DFT results

MgY2GeO6 in P4/mmm (with the lattice vectors of MgLa2GeO6) was studied in B3LYP, where its calculated direct band gap equals 4.832 eV.
Within PBE0, CuPt-ordered In2PAs in R3m (-1% uniaxial strain along [0001]) is found to have a calculated direct band gap of 1.262 eV.
Cd2BiTaO6 in R-3 (biaxially strained by -3% in the (0001) plane) was studied in LAK, where its calculated direct band gap equals 2.738 eV.
Within DFT-LDA, cubic barium zirconate in Pm-3m is found to have a calculated direct band gap of 3.295 eV. In the lab, it shows a smallest direct gap of 4.89 eV (cubic perovskite, UV-visible transmittance).
Within GGA-PBEsol, tetragonal PbTiO3 in P4mm (+1.6% biaxial strain in the (001) plane) is found to have a calculated direct band gap of 1.870 eV.
Hf3SiO8 in C2/m was studied in HSE06@PBE, where its calculated direct band gap equals 4.518 eV.
Within HSE06@PBE, Pb2HfSnO6 in P4/m (biaxially strained by -2.25% in the (001) plane) is found to have a calculated direct band gap of 3.248 eV.
Within HSE06@PBE, Sr3As4 in Fdd2 is found to have a calculated direct band gap of 1.395 eV.
Within r²SCAN, GaAl5N6 in Amm2 is found to have a calculated direct band gap of 3.425 eV.
Cu2ZnSnS4 (CZTS) in I-4 (biaxially strained by -2.4% in the (001) plane) was studied in PBE+D3(BJ), where its calculated direct band gap equals 0.462 eV.
Within r²SCAN, wurtzite beryllium oxide in P63mc is found to have a calculated direct band gap of 8.523 eV. Experimentally, BeO (P63mc) has a band gap of 10.6 eV (wurtzite).
Within HSE06@PBE, Ga6P5As in Pmm2 is found to have a calculated direct band gap of 2.084 eV.
ordered Cd0.25Zn0.75Se in P-43m was studied in GGA-PBEsol, where its calculated direct band gap equals 0.980 eV. Measurements on Cd0.25Zn0.75Se (alloy, F-43m) find a band gap of 2.46 eV (film, 15 K, photoluminescence).
Within HSE, Mg2GeZnO4 in R3m is found to have a calculated direct band gap of 3.220 eV.
Within r²SCAN, Ba2ScNbO6 in P4/mmm is found to have a calculated direct band gap of 1.050 eV.
Within GW (G0W0@PBE), rock-salt boron nitride is found to have a calculated direct band gap of 6.787 eV. In experiments on BN (hexagonal (h-BN), P63/mmc), the smallest direct gap is 6.45 eV (film, doped, 300 K, photocurrent excitation spectroscopy).
In2Al3P2As3 in R3m was studied in HSE06+D3(BJ), where its calculated direct band gap equals 1.662 eV.
Within HSE, YP (yttrium phosphide) in F-43m is found to have a calculated direct band gap of 2.365 eV. When YP (Fm-3m) is measured, the band gap is 1.0 eV.
Within HSE, Sc2GaN3 in P-3m1 is found to have a calculated direct band gap of 3.223 eV.
Within GW (G0W0@PBE), LuNbO4 (lutetium niobate) in P-4m2 (remark: doubtful: the step to a band edge, which was taken from another method's bands, may not hold here) is found to have a calculated direct band gap of 1.646 eV.
Within GW (G0W0@LDA), tetragonal BaTiO3 in P4mm is found to have a calculated direct band gap of 3.972 eV. In experiments on it, the smallest direct gap is 3.13 eV (tetragonal, single crystal, 298 K, from k^2 extrapolation, optical absorption edge).
YNbO4 (yttrium niobate) in Cmmm (under 1.5 GPa pressure) was studied in GGA-PBEsol, where its calculated direct band gap equals 2.469 eV. When YNbO4 (C2/c) at ambient pressure is measured, the optical gap is 4.4 eV (luminescence excitation spectrum).
Within HSE06@PBE, In2GaAlAs4 in Fmm2 is found to have a calculated direct band gap of 0.751 eV.
Within HSE06@PBE, ordered Ge0.25Si0.75O2 in Cmmm (biaxially strained by +3% in the (001) plane) is found to have a calculated direct band gap of 5.576 eV.